First-principles data

DFT-PBE gives Cu₂SrO₂ in I4₁/amd (-1.6% biaxial strain in the (001) plane) a static k value of 14.0.
PW91 gives Cd₃SeTe₂ in P3̄m1 (at 4.5 GPa) an electronic density of states near the Fermi level (within about 0.2 eV) of 0.320 states/eV per atom.
DFT-PBEsol gives AlBN₂ in R3m (-0.5% uniaxial strain along [0001]) a static k value of 10.1.
When NbAs (I41md) is measured, the volume is 17.39 Å³/atom (diffraction). optB88-vdW predicts that NbAs in I4₁md has a volume of 18.0 Å3/atom.
GFN1-xTB (tight binding) gives Pb₂SeTe in R3̄m (+2% biaxial strain in the (0001) plane, other dimensions held) (remark: without LO-TO splitting) a highest optical phonon frequency at Γ of 160 cm-1.
DFT-PBE predicts that Fe₂Mn in P3̄m1 (-3% biaxial strain in the (0001) plane) has an electronic density of states near the Fermi level (within about 0.2 eV) of 1.510 states/eV per atom, an avg. Fermi velocity v_F of 3.155 10⁵ m/s, an energy difference ΔE with respect to the unstrained lattice of 40.57 meV/atom and a ⟨σ_∥⟩ (tension positive) of -23.26 GPa.
DFT (LDA) predicts that Ba2TiSi2O8 in P4bm (remark: doubtful) has an electron band mass of 2.65 m₀.
vdW-DF-cx gives Sn2Si4C3Ge3 in P3m1 an electronic density of states near the Fermi level (within about 0.4 eV) of 0.262 states/eV per atom.
DFT-PBE predicts that Li₆PBi in P6̄m2 (-1.5% biaxial strain in the (0001) plane) (remark: without LO-TO splitting) has a highest optical phonon frequency at Γ of 473 cm-1.
DFT-PBE predicts that an ultrathin sheet of MoTe₂ has an EA of 3.79 eV.
DFT-r2SCAN predicts that Ga₃AlSc₂N₆ in P2/m has a volume of 10.0 Å3/atom.
PET-OMat-S (machine-learned potential) gives CuLi₂P in Cmcm a min. optical phonon freq. at Γ (imag. as negative) of 90.02 cm-1.
rigid-ion Morse (force field) predicts that SnSiO₄ in F4̄3m has a min. optical phonon freq. at Γ (imag. as negative) of 76.63 cm-1.
PW91 gives Ta₂Br in C2/m an electronic density of states near the Fermi level (within about 0.2 eV) of 0.759 states/eV per atom and an avg. Fermi velocity v_F of 3.791 10⁵ m/s.
SevenNet-0 (machine-learned potential) predicts that K5AuCS in R3m (remark: without LO-TO splitting) has a highest optical phonon frequency at Γ of 471 cm-1.
PET-OMAD-S (machine-learned potential) gives Ge3Si in P-6m2 (+1% uniaxial strain along [0001]) a volume of 22.1 Å3/atom.